Computed values

Formula; Space group; Case; Functional; Atomic volume [A^3/atom]; expt.
Tm₅Ni₆Cd₁₁; Cmmm, No. 65; -; DFT-PBE; 20; -
Ga₄SbP₃As₂; Cm, No. 8; biaxial ε∥ = +2%, (001) plane; DFT-PBEsol; 23; -
B₅AlSb₆; P3m1, No. 156; -; PET-OMAD-S (machine-learned potential); 19; -
cuprite-structure Ag₂O; -; -; DFT-PBEsol; 18; volume = 17.50 Å³/atom (diffraction)